Calculated properties

Within r²SCAN, orthorhombic Zr₃SiSe (space group Cmcm) is found to have a volume per atom of 20.8 A^3/atom.

Within N12, monoclinic ordered CaZn₀.₅Cd₁.₅GaAl (space group C2) is found to have a volume per atom of 20.9 A^3/atom.

tetragonal Al₂CTe (space group I4̄2d) was studied in optB88-vdW, where its volume per atom equals 19.0 A^3/atom.

InAlSb2 (space group R3m) was studied in HSE, where its volume per atom equals 32.1 A^3/atom.

Within PET-OMat-S (machine-learned potential), orthorhombic FeTaO₄ (space group F222) is found to have a volume per atom of 12.8 A^3/atom.

Within LDA, trigonal Ca₂IrZn₆ (space group P3̄m1) is found to have a volume per atom of 16.7 A^3/atom.

tetragonal Ba₂MgS₂Br₂ (space group I4/mmm) (+2% isotropic strain within the (100) plane) was studied in PET-OMat-S (machine-learned potential), where its volume per atom equals 30.9 A^3/atom.

cubic La₃SnO (space group Pm3̄m) (+1.6% isotropic strain within the (001) plane) was studied in AM05, where its volume per atom equals 25.4 A^3/atom.

Within r2SCAN+SOC, rhombohedral TaMo₂N₃ (space group R32) is found to have a volume per atom of 10.3 A^3/atom.

tetragonal ordered Mg₀.₅Hg₀.₅Se (space group P4̄m2) (+3.6% isotropic strain within the (001) plane) was studied in r2SCAN+SOC, where its volume per atom equals 28.1 A^3/atom.

Within LDA, Cu2HgSiSSe3 (space group Cm) is found to have a volume per atom of 20.8 A^3/atom.

Within r²SCAN, rhombohedral CuInTe₂ (space group R3m) is found to have a volume per atom of 30.3 A^3/atom. Experiment gives CuInTe2 (I-42d) a volume of 29.33 Å³/atom (diffraction).